DFT results

compound	symmetry	case	functional	result	observed
gamma′-tetracobalt nitride	-	-	LDA	density of states within about 0.4 eV of the Fermi level 1.278 states/eV per atom; spin polarisation near the Fermi level -63.86 %; largest spin moment on one atom 1.846 μB	Co4N (Pm-3m): ordered moment = 1.43 μB (film, for Co, 300 K, XMCD)
tetragonal NbPt	No. 123	neutral Pt monovacancy, simulation box of 32 atoms	r2SCAN	density of states within about 0.4 eV of the Fermi level 0.645 states/eV per atom	-
monoclinic Hf3Pt2PdZnIn2	No. 8	neutral native Zn interstitial, simulation box of 27 atoms	HISS	density of states within about 0.4 eV of the Fermi level 0.223 states/eV per atom	-
tetragonal Mg2AgGeTe4	No. 121	Si dopant on a Ge site, 1 of 5 replaced	r2SCAN	density of states within about 0.4 eV of the Fermi level 0.247 states/eV per atom	-